{"formula": "HfVGe (001)", "sg": "#129", "xc": "DFT (PBEsol)", "surface energy [J/m²]": 2.44}
{"formula": "SrGa2Te4", "sg": "Cccm", "xc": "HSEsol", "calculated least direct gap [eV]": 1.19, "calculated band gap with spin-orbit coupling [eV]": 0.81, "density [g/cm³]": 5.44, "energy above competing phases [meV/atom]": -32, "experiment": "SrGa2Te4 (I4/mcm): band gap 0.93 eV (powder, 295 K, diffuse reflectance)"}
{"formula": "YZr2Ga", "sg": "Cmcm", "xc": "r2SCAN+rVV10", "bulk modulus [GPa]": 76}
{"formula": "LaBi3Se6", "sg": "#11", "xc": "r2SCAN+rVV10", "elongation of the equilibrium shape": 1.32, "flatness of the equilibrium shape": 1.12, "share of the equilibrium shape on its main form of face [%]": 20, "mean surface energy of the equilibrium shape [J/m²]": 0.46, "formation energy of a 5 nm particle [eV per atom]": -0.806, "sphericity of the equilibrium shape": 0.924}
{"formula": "Cu15Mg8Ge8MoTe32", "sg": "#82", "xc": "r2SCAN+rVV10", "volume [Å³ per atom]": 28.3}
{"formula": "Nb3PN", "sg": "#63", "xc": "r2SCAN meta-GGA", "volume [Å³ per atom]": 13.8}
{"formula": "Pb3ZrTi2O9", "sg": "#25", "case": "Sb substitutional on Ti", "xc": "r2SCAN, against HSE06's band edges", "defect's donor level, below the conduction-band bottom [eV]": 0.84, "defect's acceptor level, above the valence-band top [eV]": 2.55, "defect's deepest level, from the nearer band edge [eV]": 0.84, "peak of the defect's emission [eV]": 1.11, "defect's classical barrier to capture [eV]": 0.29}
{"formula": "TlTbTe2", "sg": "#166", "xc": "HSE06 hybrid DFT", "remark": "4f levels left out", "calculated least direct gap [eV]": 1.89}
{"formula": "Hf2B3", "sg": "#63", "case": "interstitial Co atom", "xc": "r2SCAN meta-GGA", "remark": "with one B atom pushed out of its site, with the framework broken", "binding energy of one added Co atom [eV]": -4.73}
{"formula": "FeNi5Al2", "sg": "#123", "xc": "r2SCAN meta-GGA", "largest atomic moment [μB]": 2.89, "magnetisation [T]": 0.53, "size of the spin polarisation at Fermi level [%]": 49, "lead of parallel spins over the best other order [meV per magnetic atom]": 22}
{"formula": "Ba5Ga4Se10 (001)", "sg": "#42", "xc": "r2SCAN meta-GGA", "surface energy [J/m²]": 0.36}
{"formula": "ScZrAs2", "sg": "#141", "xc": "r2SCAN meta-GGA", "surface energy of the lowest termination of the easiest face [J/m²]": 0.73, "work function of the lowest termination of the easiest face [eV]": 3.69}